First-principles data

Compound & Space group & Case & Method & Remark & Result & experimental value \\
\hline
RhCu3 & Cmmm & +1.5% biaxial strain in the (001) plane & PET-OMAD-S (machine-learned potential) & without LO-TO splitting & ω$_{max}$(Γ) 260 cm-1 & - \\
PbMgZr2O6 & P4/mmm & - & MACE-MPA-0 (machine-learned potential) & - & average volume per atom 14 Å³/atom & - \\
ordered Ga$_{1.5}$Al$_{0.5}$O$_3$ & R3, #146 & +0.75% uniaxial deformation along [0001] & PET-OMat-S (machine-learned potential) & - & ΔE vs. the undeformed cell 0.538 meV/atom; longitudinal stress in uniaxial tension (+) or compression (−) 2.292 GPa & - \\
W5S6Se4 & Cm & -1.6% biaxial strain in the (001) plane & r²SCAN+D3(BJ) & - & distance from tungsten to the furthest atom in its first coordination sphere 2.541 angstrom; ε$_⊥$ (normal to the (001) plane) 1.231 % & - \\
trigonal Se & P3221 & -1.2% biaxial strain in the (0001) plane & optB88-vdW & - & average volume per atom 26 Å³/atom & unstrained Se (P3221): volume = 27.10 Å³/atom (diffraction) \\
VC (vanadium carbide) & P6$_3$/mmc, #194 & - & BLYP & - & electronic DOS in a window of about ±0.2 eV centered on the Fermi energy 0.718 states/eV per atom; mean Fermi velocity ⟨v$_F$⟩ 3.502 10⁵ m/s & - \\
Ti$_3$CoPd$_2$Ge$_3$ & Amm2, #38 & - & PET-OMat-S (machine-learned potential) & - & average volume per atom 15 Å³/atom & - \\
Ge3Si & C2/m & +1% uniaxial strain along [001] & MACE-MPA-0 (machine-learned potential) & - & ΔE vs. the undeformed cell 0.811 meV/atom; longitudinal stress in uniaxial tension (+) or compression (−) 1.154 GPa & - \\